DFT results

Within r²SCAN+rVV10, Ba7O4I6 in C2/m is found to have a calculated bandgap of 1.87 eV.
RbSbS2 in P-1 was studied in r²SCAN+rVV10, where its calculated density equals 3.85 g/cm^3, its energy above the lowest-energy combination of other phases equals -34 meV per atom and its cohesion energy equals 3.32 eV/atom.
Within DFT (r2SCAN), Y2C2As in C2/m is found to have a calculated density of 5.04 g/cm^3 and a density of states at the Fermi level of 0.261 per eV per atom.
zincblende BeTe was studied in HSE06 with spin-orbit coupling, where its difference between the direct and fundamental band gaps (HSE06+SOC) equals 1.76 eV and its Eg(HSE06) − Eg(HSE06+SOC) equals 0.31 eV.
Na6O8S2 in P3m1 was studied in DFT (r2SCAN), where its magnetic moment per atom equals 0.00 Bohr magnetons per atom.
Within r²SCAN+rVV10, Mn3CrO8 in P-3m1 is found to have a calculated density of 5.17 g/cm^3, an energy above the lowest-energy combination of other phases of 79 meV per atom and a cohesion energy of 5.12 eV/atom.
CoTa2ZrB6 in Amm2 was studied in DFT (r2SCAN), where its maximum local moment m_max equals 1.30 μB, its magnetization equals 0.00 T, its absolute value of the spin polarization at EF equals 0.0 % and its energy of the lowest non-ferromagnetic order relative to the ferromagnetic state equals -48 meV per magnetic atom.
Rb5AsO12Cl2 in R3m was studied in r²SCAN+rVV10, where its V/N equals 18.3 Å³/atom.
Zr5CuSi3 in P63/mcm was studied in DFT (r2SCAN), where its calculated density equals 6.13 g/cm^3, its energy above the lowest-energy combination of other phases equals 93 meV per atom, its cohesion energy equals 5.86 eV/atom and its density of states at the Fermi level equals 0.57 per eV per atom.
vacancy-ordered double perovskite ZrTl2Cl6 was studied in HSEsol, where its enthalpy of formation equals -1.63 eV/atom.
WTl2O4 in P-3m1 was studied in DFT-PBE, where its calculated density equals 7.21 g/cm^3, its energy above the lowest-energy combination of other phases equals -161 meV per atom and its cohesion energy equals 5.21 eV/atom. In experiments on WTl2O4 (hexagonal), the density is 7.854 g/cm³.
Cr2SbAsO6 in R3 was studied in hybrid DFT (HSE06), where its V/N equals 15.5 Å³/atom.
Bi2AgCsFr4 in R-3m was studied in r²SCAN+rVV10, where its calculated density equals 6.64 g/cm^3 and its energy above the lowest-energy combination of other phases equals 1 meV per atom.
N2O3 in P21/m was studied in r²SCAN+D4, where its calculated density equals 1.73 g/cm^3 and its energy above the lowest-energy combination of other phases equals 179 meV per atom. In the lab, N2O3 (solid) shows a density of 1.782 g/cm³ (78 K).
MoCrLiCl7 in Pc was studied in DFT (r2SCAN), where its calculated density equals 2.45 g/cm^3 and its cohesion energy equals 3.48 eV/atom.
Cr3KS5 in P21/m was studied in DFT-PBE, where its calculated density equals 3.42 g/cm^3, its energy above the lowest-energy combination of other phases equals -10 meV per atom and its cohesion energy equals 4.04 eV/atom.
Within r²SCAN+U, VTi2NaO6 in C2/m is found to have a V/N of 11.4 Å³/atom.
Within r²SCAN+rVV10, CrLiCs2Br6 in P-3m1 is found to have a calculated bandgap of 2.29 eV.
Within DFT (r2SCAN), Al2Be2MgC3 in P-3m1 is found to have a V/N of 9.8 Å³/atom.
Within r²SCAN+rVV10, Mg8O9H2 in Cm is found to have a G of 103 GPa and a Young's modulus of 248 GPa.
Ga2Pd3 in Pnma was studied in DFT-PBE, where its enthalpy of formation equals -0.60 eV/atom.
Within r²SCAN+rVV10, InCd2AgSe4 in I-4 is found to have a calculated density of 5.66 g/cm^3, an energy above the lowest-energy combination of other phases of 5 meV per atom and a cohesion energy of 3.02 eV/atom.
Within DFT (r2SCAN), ZrSeS2 in Pnma is found to have a calculated bandgap of 1.36 eV.
KCd4Bi3 in R-3m was studied in DFT (r2SCAN), where its enthalpy of formation equals -0.16 eV/atom.
Pt2C2O2Cl3 in P1 (nonmagnetic calculation) was studied in r²SCAN+D4, where its calculated density equals 5.11 g/cm^3.
Within DFT (r2SCAN), full-Heusler FeCo2Si is found to have a maximum local moment m_max of 3.10 μB, a magnetization of 1.59 T and an absolute value of the spin polarization at EF of 70 %. As measured, it has an ordered moment of 2.6 μB (L2_1 full Heusler, for Fe, 300 K, XMCD at L2) and a saturation magnetisation of 1.508 T (L21).
InPS4 in I-4 was studied in DFT (r2SCAN), where its V/N equals 25.0 Å³/atom. When it is measured, the volume is 23.87 Å³/atom (diffraction).
MgTl4I6 in Im-3m was studied in hybrid DFT (HSE06), where its calculated bandgap equals 3.00 eV.
GaLiS2 in I-42d was studied in derived from G0W0 with the Bethe-Salpeter equation (from r²SCAN), where its calculated absolute deviation of the optical gap from 5.2 eV equals 0.46 eV.
CsAuIBr2 in I4/mmm was studied in r²SCAN+rVV10, where its enthalpy of formation equals -0.94 eV/atom.
Al4Cd2Nb3Zr5 in Pm was studied in DFT (r2SCAN), where its calculated density equals 6.63 g/cm^3, its energy above the lowest-energy combination of other phases equals 50 meV per atom, its cohesion energy equals 4.90 eV/atom and its density of states at the Fermi level equals 0.49 per eV per atom.
Within r²SCAN+rVV10, Au3Ac3Sb4 in I-43d is found to have an enthalpy of formation of -1.07 eV/atom.